Calculated properties

HSE06@PBE gives the neutral Si self-interstitial in beta-silicon nitride (28-atom supercell) a calculated widest gap in the density of states around E$_{F}$ of 2.829 eV and a calculated energy of the lowest unoccupied state relative to the highest occupied state of 1.155 eV. In experiments on undoped Si3N4 (amorphous), the band gap is 5.0 eV (approximate value). DFT (PBE) gives a P dopant on a S site in corundum-type indium(III) sulfide (1 of 18 replaced) a total magnetic moment per cell of 1.002 μ_B and a highest spin magnetic moment among all atomic sites of 0.234 μ_B. MACE-MPA-0 (machine-learned potential) predicts that a neutral Si-on-Ge antisite in Si$_{2}$GeO$_{6}$ [C2] (vs. pure elements, 36 atoms/cell) has a formation energy of -3.6 eV. PBE+D3(BJ) predicts that a two-dimensional (2D) nanosheet of WMoTe$_{4}$ [Pmn2$_{1}$] (1-layer) has a work function φ of 4.4 eV. DFT (PBE) gives NbWO$_{4}$ [Cmmm] a volume per atom of 12 Å^3/atom. DFT (PBE) predicts that SrLaSi$_{4}$ [P2/c] has a DOS within ~0.4 eV of E$_{F}$ of 0.374 states/eV per atom. DFT (PBEsol) predicts that tantalum mononitride [P-62m] has a ΔE$_{f}$ of -1.4 eV/atom. In the lab, TaN (phase not stated) shows a formation enthalpy of -1.28 eV/atom (298 K). DFT (PBEsol) gives Cu3AgCl4 [P-43m] a calculated E$_{g}$ of 0.4 eV. DFT (PBE) gives KRbHfCl$_{6}$ [F-43m] a mass per unit volume of 3.094 g/cm3, an average nearest-neighbor distance ⟨d$_{NN}$⟩ of 2.732 Å, a lattice parameter a of 10.35 Å, an average distance d$_{avg}$ from Rb to the 12 nearest atoms of 3.659 Å and an average distance d$_{avg}$ from K to the 12 nearest atoms of 3.659 Å. DFT (PBEsol) gives B$_{2}$Si$_{13}$Sn$_{15}$ [P1] (mid pair) (remark: doubtful: it includes the strain energy of another functional's geometry) an energy change ΔE on forming the pair from isolated defects of 0.048 eV. r2SCANh predicts that 4H-barium manganite [P6$_{3}$/mmc] (remark: not the ground state) has a calculated E$_{g}$ of 1.9 eV. rev-vdW-DF2 predicts that a two-dimensional (2D) nanosheet of tungsten disulphide [P6$_{3}$/mmc] (2L) has an E$_{vac}$ − E$_{CBM}$ of 4.0 eV. Experimentally, WS2 (R3m) has an electron affinity of 3.62 eV (film, 1 layer, inverse photoemission with UPS). DFT (r2SCAN) predicts that GeSiO$_{4}$(001) [P2$_{1}$] (7.0 Å thick layer) has a calculated smallest direct gap of 3.520 eV. DFT (PBE) gives TiMo$_{3}$N$_{4}$ [P-6m2] a lattice parameter a of 2.855 Å and a unit cell dimension c of 11.32 Å. DFT (PBEsol) gives the (11-20) surface of WC-type TaC [P-6m2] (10.7 Å film) a work function φ of 4.2 eV. In experiments on TaC (Fm-3m), the work function is 3.93 eV (298 K). hybrid DFT (HSE06) gives a F dopant on an O site (4-fold site) in scandia [C2/m] (1 of 18 replaced) a calculated widest gap in the density of states around E$_{F}$ of 5.106 eV and a calculated energy of the lowest unoccupied state relative to the highest occupied state of 0.000 eV. Measurements on undoped Sc2O3 (cubic, Ia-3) find a band gap of 6.0 eV.